First-principles data

## trigonal GaBN2 (P3m1, trigonal)
PET-OMAD-S (machine-learned potential) results
formation energy per atom: -0.58 eV atom⁻¹

## α-Si3N4, uniaxial strain ε = +0.8% along [11-20]
DFT-PBE results
computed minimum direct band gap: 4.615 eV
measured: unstrained Si3N4 (P31c): optical gap 5.6 eV (powder, diffuse reflectance edge)

## monoclinic Ni4Pt3 (C2/m, monoclinic), collinear AFM, moments changing sign from one (010) plane to the next
DFT-r2SCAN results
largest single-site spin moment (m_max): 0.909 Bohr magnetons

## TiSSe, nanosheet
DFT-r2SCAN results
vacuum work function: 5.51 eV

## hexagonal SnGa2 (P63/mmc, hexagonal)
RPBE results
computed E_gap: 0.00 eV

## trigonal MoWSSe3 (P3m1, trigonal), (0001) plane strained biaxially by +3%, remaining dimensions unchanged
PBE+D3(BJ) results
strain energy per atom: 24.50 meV/atom
⟨σ_∥⟩ (tension positive): 6.558 GPa

## hexagonal FeMnIn2O6 (P-6m2, hexagonal)
CHGNet 0.3.0 (machine-learned potential) results
C44: 60.01 GPa
Poisson's ratio (Voigt–Reuss–Hill average): 0.340
longitudinal sound speed in the polycrystalline material: 5.875 km/s
transverse wave speed c_T in a polycrystalline solid: 2.892 km/s
elastic Debye temperature θ_D: 419.0 K

## GaInSSe, nanosheet
HSEsol results
computed E_gap: 2.13 eV

## CoNi3Si8 (Pmmm), +2% biaxial strain in the (001) plane, other dimensions held
DFT-PBE results
avg. NN distance r_NN: 2.354 Å
shortest Co nearest-neighbour distance: 2.336 Å
maximum first-shell Co–neighbour separation r_max: 2.371 Å

## CoAg2Al3 (P3m1), spins alternating (10-10) planes
BLYP results
net magnetic moment μ: 0.00 μB/atom

## anatase-type SnO2 (I41/amd), +3% uniaxial strain along [001]
PET-OMat-S (machine-learned potential) results
volume per atom: 14.3 Å^3/atom
measured: unstrained SnO2 (P42/mnm): volume 11.92 Å³/atom (diffraction)

## monoclinic RuCr3As4 (P2/m, monoclinic)
DFT-PBE results
volume per atom: 16.6 Å^3/atom

## hexagonal BaGeO3 (P63mc, hexagonal)
rigid-ion Morse (force field) results
E − E(P63/mmc): 0.00 meV/atom

## orthorhombic NbTa3O10 (Amm2, orthorhombic), pressure: 1.5 GPa
PET-MAD-S 1.6 (machine-learned potential) results
lowest zone-center optical phonon frequency (negative if imaginary): 21.15 cm^-1

## ScAlN2 (R-3m)
AM05 results
G_H: 166.2 GPa
polycrystalline Young's modulus (Hill): 400.9 GPa
C11: 471.0 GPa
C12: 116.7 GPa
C13: 91.82 GPa

## trigonal HfTaN (P31m, trigonal)
DFT (LDA) results
computed E_gap: 0.00 eV

## hexagonal VHf7 (P-6m2, hexagonal), (0001) in-plane biaxial strain of -1%
DFT-PBEsol results
remark: doubtful
out-of-plane strain ε_⊥ for the (0001) orientation: 0.898 %

## monoclinic Sn8Cu3Au5 (C2/m, monoclinic), (001) in-plane biaxial strain of +1.5%
DFT-r2SCAN results
volume per atom: 21.6 Å^3/atom

## Rb4GaTaF12 (P-3m1)
PET-MAD-S 1.6 (machine-learned potential) results
formation energy per atom: -3.27 eV atom⁻¹

## cubic BiCoTi (F-43m, cubic)
PET-OMat-S (machine-learned potential) results
remark: without LO-TO splitting
highest optical phonon frequency at Γ: 229 cm^-1

## tetragonal HgZnI4 (P-4m2, tetragonal), (001) in-plane biaxial strain of -2.4%
PET-OMat-S+D3(BJ) (machine-learned potential) results
strain energy per atom: 3.910 meV/atom
⟨σ_∥⟩ (tension positive): -0.716 GPa

## rhombohedral Al2TeSe (R3m, rhombohedral)
PBE+D3(BJ) results
remark: doubtful
⟨ε_∞⟩: 7.767
directionally averaged long-wavelength refractive index: 2.787

## cubic TiHfLaKO6 (F-43m, cubic), pressure: 6 GPa
PET-OMAD-S (machine-learned potential) results
volume per atom: 12.3 Å^3/atom

## rhombohedral WTiCP (R3m, rhombohedral), (10-10) plane strained biaxially by +3.6%, remaining dimensions unchanged
DFT-PBEsol results
avg. NN distance r_NN: 2.231 Å
shortest Ti nearest-neighbour distance: 2.111 Å
maximum first-shell Ti–neighbour separation r_max: 2.142 Å